Simulation summary

[revPBE+D3] γ-Si3N4 (Fd-3m): a = 7.710 Å; vs experimental value: a = 7.738 Å (spinel-type high-pressure modification)
[vdW-DF-cx] HfAu3 (#59): a = 4.788 Å, b = 6.016 Å, cell length c = 4.894 Å
[r2SCAN+U] PbFe12O19 (P63/mmc): a = 5.906 Å, cell length c = 23.056 Å; vs experimental value: a = 5.877, c = 23.02 Å (M-type hexagonal ferrite)
[rVV10] CrB-type yttrium monosilicide (#63): a = 4.296 Å, b = 10.584 Å, cell length c = 3.852 Å; vs experimental value: a = 4.25, c = 3.83 Å (on the paper's own axes)
[revPBE+D3] C14 HfAl2 (#194): a = 5.181 Å, cell length c = 8.563 Å; vs experimental value: a = 5.244 Å (MgZn2 type (C14))
[optB88-vdW] mercury(I) sulfate (#13): a = 6.330 Å, b = 4.465 Å, cell length c = 8.529 Å, unit-cell angle β = 92.64 °; vs experimental value: a = 6.277, b = 4.429, c = 8.36 Å (single crystal, 295 K, single-crystal X-ray diffraction, on the paper's own axes)
[vdW-DF2] iron pyrite (FeS2): a = 5.620 Å; vs experimental value: a = 5.417 Å (pyrite)
[revPBE] orthorhombic iron disilicide: a = 9.912 Å, b = 7.802 Å, cell length c = 7.850 Å; vs experimental value: a = 9.877, b = 7.8, c = 7.832 Å (300 K, neutron powder diffraction, on the paper's own axes)
[r2SCAN0] Ba3MgSb2O9 (P63/mmc): a = 5.825 Å, cell length c = 14.351 Å; vs experimental value: a = 5.844, c = 14.409 Å (diffraction)
[revPBE+D3] NaSc(SeO3)2 (#62): a = 12.640 Å, b = 5.537 Å, cell length c = 8.186 Å; vs experimental value: a = 12.807, b = 5.465, c = 8.141 Å (298 K, diffraction, on the paper's own axes)
[revTPSS] L12 Fe3Pt (Pm-3m): a = 3.687 Å; vs experimental value: a = 3.73 Å (L1_2 cubic)
[r2SCAN+D4] B2 NiGa (Pm-3m): a = 2.867 Å; vs experimental value: a = 2.886 Å (B2)
[BEEF-vdW] bcc cesium: a = 6.261 Å; vs experimental value: a = 6.13 Å (bcc, 263 K)
[B3LYP] BaNd2Ti3O10 (P21/m) (remark: it relaxed far from the starting structure): a = 7.721 Å, b = 7.652 Å, cell length c = 14.758 Å, unit-cell angle β = 97.71 °
[HSE06+D3] strontianite (strontium carbonate): a = 5.965 Å, b = 5.082 Å, cell length c = 8.357 Å; vs experimental value: a = 6.023 Å (powder X-ray diffraction, on the paper's own axes)
[optB88-vdW] Heusler Ni2NbSn: a = 6.194 Å; vs experimental value: a = 6.179 Å (diffraction)